We ran SevenNet-l3i5 (machine-learned potential) on rhombohedral InB4As5 in R3m, rhombohedral (remark: doubtful: it relaxed to a cell whose proportions differ from the given one's by over 8%) and found that its volume is 16 Å³/atom.

We ran PET-OMat-S (machine-learned potential) on trigonal GeVCSn in P3m1, trigonal (remark: not the ground state) and found that its volume is 19 Å³/atom.

When cubic MnGa4 in Im-3m, cubic is calculated with PBEsol, the volume is 17 Å³/atom.

We ran PBE+D3(BJ) on ReSTe in P-6m2 and found that its volume is 20 Å³/atom. Experiment gives ReSTe (F-43m) a volume of 21.19 Å³/atom (diffraction).

We ran PET-OMat-S (machine-learned potential) on full-Heusler MnFe2Si and found that its volume is 11 Å³/atom. Experiment gives it a volume of 10.92 Å³/atom (diffraction).

When CoRuGeSi in Pmn21 is calculated with PBE (remark: doubtful), the volume is 14 Å³/atom.

We ran PET-OMat-S+D3(BJ) (machine-learned potential) on hexagonal TlGaSSe in P-6m2, hexagonal and found that its volume is 26 Å³/atom.

When GeSiO4 in P63mc (at 5 GPa) is calculated with PET-OMAD-S (machine-learned potential), the volume is 18 Å³/atom.

When orthorhombic Zr3ScN in Cmcm, orthorhombic is calculated with PET-OMat-S (machine-learned potential), the volume is 19 Å³/atom.

When tetragonal Sc4InN5 in I4/m, tetragonal (under biaxial strain of -1.6% in the (100) plane) is calculated with PET-OMat-S+D3(BJ) (machine-learned potential), the volume is 11 Å³/atom.

When monoclinic Fe5CoNi2B8 in Pm, monoclinic (uniaxial strain ε = +1% along [100]) is calculated with MACE-MPA-0 (machine-learned potential), the volume is 8 Å³/atom.

We ran PET-OMAD-S (machine-learned potential) on orthorhombic HfTa2Nb2C5 in Imm2, orthorhombic (under biaxial strain of +1% in the (001) plane) and found that its volume is 11 Å³/atom.